Calculated properties

crystal & symmetry & system & experimental value & theory & remark & result \\
\hline
Cl4 Cs1 Li2 Rb1 & Amm2 & - & - & GGA-PBEsol & - & ΔH$_f$ -1.95 eV atom⁻¹ \\
Pt2 Ta5 & I4/mmm & - & - & HSE & - & density of states within about 0.2 eV of the Fermi energy 0.642 states/eV per atom \\
La1 O6 Ra2 Sb1 & R$\bar{3}$ & - & - & r²SCAN & doubtful & harmonic average of the effective mass of holes over crystal directions 1.883 m_0; G$_{VRH}$ 63.16 GPa; Young's modulus (Voigt–Reuss–Hill average) 162.8 GPa; elastic stiffness c11 208.4 GPa; elastic stiffness c12 82.81 GPa \\
Pd7 Te1 & Fm$\bar{3}$m & - & - & r²SCAN & - & atomic volume 15.7 Å³ per atom \\
Mo5Al & Cmmm & - & - & SCAN & - & calculated bandgap energy 0.00 eV \\
Cd2 In2 S8 Zn3 & F222 & -2.4% biaxial strain parallel to (001) & - & GGA-PBEsol & without LO-TO splitting & highest optical phonon frequency at Γ 335 cm-1 \\
Nb1 O4 Y1 & Cmcm & - & - & MACE-MPA-0 (machine-learned potential) & - & ΔH$_f$ -3.15 eV atom⁻¹ \\
Ca3 Ge4 Sr1 & Cm & +2% strain along the [100] axis, no transverse cell relaxation & - & HSE & - & density of states within about 0.2 eV of the Fermi energy 0.300 states/eV per atom; energy difference ΔE with respect to the unstrained lattice 2.709 meV atom⁻¹; uniaxial normal stress (compression negative) 1.721 GPa \\
B7NP6 & R3 & on the lattice of B7NAs6 & - & r²SCAN & - & average nearest-neighbor distance ⟨d$_{NN}$⟩ 1.907 Å; average nearest-neighbor distance at the 4-coordinate P site 2.052 Å \\
As1 Ba4 Sb1 & P4/mmm & - & - & AM05 & - & density of states within about 0.2 eV of the Fermi energy 0.929 states/eV per atom \\
F5 K4 Tl1 & I4 & - & - & r²SCAN & doubtful & harmonic average of the effective mass of holes over crystal directions 1.214 m_0 \\
Ca2 Cu1 N1 Pt1 & P4/mmm & - & - & GGA-PBEsol & - & elastic stiffness c33 247.1 GPa; elastic stiffness c44 37.94 GPa; direction-averaged ω$_p$ 1.503 eV; Drude plasma frequency for light polarized in the basal plane 1.170 eV; Drude plasma energy ħω_p along the c axis 2.011 eV; direction-averaged ρλ 65.41 10⁻¹⁶ Ω m² \\
Ga4 N2 P1 Sb1 & R3m & - & - & r2SCAN-L & doubtful: it includes the strain energy of another functional's geometry & ΔH$_f$ -0.15 eV atom⁻¹ \\
Au2 Cl1 H1 Rb4 & P2/m & - & - & MS2 & - & calculated bandgap energy 2.62 eV \\
B4 Ni1 & R$\bar{3}$m & +2% biaxial strain parallel to (0001) & - & HSE & - & minimum optical phonon frequency ω$_{min}$ at the Γ point (imaginary modes negative) 274.8 cm-1 \\
BaLi2HfSe3S & Cm & - & - & HSE & doubtful: it includes the strain energy of another functional's geometry & ΔH$_f$ -1.66 eV atom⁻¹ \\
Mg3 O4 Zn1 & P4/mmm & uniaxial strain ε = -3% along [100] & - & r²SCAN & - & energy difference ΔE with respect to the unstrained lattice 8.653 meV atom⁻¹; uniaxial normal stress (compression negative) -9.929 GPa \\
La1 P1 Pt1 & P$\bar{6}$m2 & - & - & PET-OMAD-S (machine-learned potential) & - & ΔH$_f$ -1.45 eV atom⁻¹ \\
Ga2 Se1 Te2 & R$\bar{3}$m & - & Ga2 Se1 Te2 (defect zincblende, aperiodic 2D vacancy structures, F-43m): bulk modulus 38 GPa (powder, 300 K, high-pressure X-ray diffraction in diamond anvil cell) & rVV10 & - & compression modulus 41 GPa \\
Al1 Cu1 Y2 & P4/mmm & - & - & LDA & - & atomic volume 20.7 Å³ per atom \\
Co4 Mo1 Ti5 & P4/mmm & -1.5% biaxial strain parallel to (110) & - & r²SCAN & - & cell parameter a 3.030 Å; c-axis lattice parameter 14.43 Å; crystallographic density D$_x$ 7.160 g/cc; average nearest-neighbor distance ⟨d$_{NN}$⟩ 2.539 Å; shortest Co–X distance (X in the first shell) 2.498 Å; distance from Co to its farthest first-shell neighbor 3.067 Å \\
Bi1 In4 P3 & P$\bar{4}$3m & - & - & HSE & doubtful: it includes the strain energy of another functional's geometry & ΔH$_f$ -0.19 eV atom⁻¹ \\
TiCu2Pt2 & I4/mmm & - & - & GGA-PBEsol & - & density of states within about 0.2 eV of the Fermi energy 0.668 states/eV per atom \\
Cu2 In3 Pd1 Y3 & P$\bar{6}$2m & - & - & HSE & - & calculated bandgap energy 0.00 eV \\